crystal & space group & system & theory & remark & result & experiment \\
\hline
fcc Ca & - & - & PBE & - & unit-cell edge length a 5.525 Å; mass density 1.578 g/cc; average nearest-neighbor distance 3.907 Å; shortest Ca–neighbor distance in the first coordination shell 3.907 Å; first-shell Ca bond distance (max.) 3.907 Å & a = 5.58 Å, density = 1.55 g/cm³ (fc cubic, 293 K) \\
Nb$_6$Cr$_4$Fe$_7$C$_5$ & C2/m, monoclinic & - & PBE & - & average volume per atom 12 Å³/atom & - \\
zinc-blende GaP & F-43m & -1% uniaxial strain along [110] & PET-OMat-S (machine-learned potential) & - & lowest Γ-point phonon frequency excluding acoustic modes (imaginary reported as negative) 346.1 cm^-1 & - \\
Mo$_2$S$_3$Se & P3m1, trigonal & uniaxially strained by +2.4% along [1$\bar{1}$00] & PBE+D3(BJ) & - & calculated smallest valence-to-conduction band gap at the same k-point 1.215 eV & - \\
NiSb & F$\bar{4}$3m, cubic & - & AM05 & - & electronic DOS in a window of about ±0.2 eV centered on the Fermi energy 0.854 states/eV per atom; Fermi velocity averaged over the Fermi surface 6.622 10⁵ m/s & - \\
RuCuAl & F$\bar{4}$3m, cubic & - & PBEsol & - & average volume per atom 15 Å³/atom & - \\
Ba2TaOsO6 & P4/mmm & - & r2SCAN & - & electronic DOS in a window of about ±0.2 eV centered on the Fermi energy 0.397 states/eV per atom & - \\
CdS & P6$_3$mc, hexagonal & - & PBE & - & average volume per atom 26 Å³/atom & CdS (F-43m): volume = 24.81 Å³/atom (diffraction) \\
Sr$_3$Zr$_3$In$_2$N$_2$ & P$\bar{4}$m2, tetragonal & -2.4% (001) biaxial strain & PET-OMat-S (machine-learned potential) & - & average volume per atom 22 Å³/atom & - \\
W$_2$MoReS$_8$ & Pmm2, orthorhombic & - & LDA & - & electronic DOS in a window of about ±0.4 eV centered on the Fermi energy 0.253 states/eV per atom & - \\
SrLaCoO$_4$ & Cmcm, orthorhombic & - & PBEsol & doubtful & max. atomic spin moment m$_s$ 1.047 μB & - \\
WMoN2Cl2 & P-6m2 & - & LDA & doubtful: it includes the strain energy of another functional's geometry & E$_f$ -0.2 eV/atom & - \\